ThCr2Si2-type BaZn₂P₂, (103) facet / DFT (r2SCAN) / VBM depth below vacuum 3.89 eV; vs experiment: BaZn2P2 (I4/mmm): ionisation energy = 4.9 eV (powder, photoelectron yield spectroscopy)
LiBiTiO₄ (#14) / r2SCAN+rVV10, without spin-orbit coupling, averaged at 300 K, over all directions / avg. mh* 2.31 m0
ZnAlAsS (#31) / DFT (r2SCAN) / atomic volume 21.2 A^3/atom
B₃C₁₇ (#148) / DFT (r2SCAN) / formation energy 0.28 eV atom⁻¹
Li₂SrBr₄ (#74) / hybrid DFT (HSE06) / computed direct band gap 5.65 eV
Sr2Pb3O8 (C2/m), element: O, face: (1 0 0) / DFT (r2SCAN) / E_f(V_O) at the surface 1.92 eV
Ni4Zn2AlGe (I4/mmm) / DFT (r2SCAN) / atomic volume 11.7 A^3/atom
V (#221), nonmagnetic calculation / DFT (r2SCAN) / atomic volume 13.4 A^3/atom; vs experiment: V (Im-3m): volume = 13.73 Å³/atom (diffraction)
Bi3B4Br5 (P1) / r2SCAN+rVV10 / elastic shear modulus 6 GPa / Young's modulus E 17 GPa
LaFe₄Co₅Si₄ (#140) / DFT (r2SCAN) / theoretical density 7.23 g/cm³ / decomposition energy (negative if stable) 120 meV/atom / E_coh per atom 4.98 eV atom⁻¹ / DOS at EF 0.64 per eV per atom
L12 NbRh₃ / DFT (r2SCAN) / elastic shear modulus 159 GPa / Young's modulus E 399 GPa
YHf₂Re₆ (#63), (311) facet / DFT (r2SCAN) / E_surf 2.90 J/m²